SiGe (#166), +2% [112̄0] uniaxial strain | Tersoff (force field) | lowest Γ-point phonon frequency excluding acoustic modes (imaginary reported as negative) 139.6 1/cm
defect chalcopyrite cadmium gallium selenide (#82) | AM05 | mean atomic volume 26 Å³ per atom [experiment: volume 25.28 Å³/atom (diffraction)]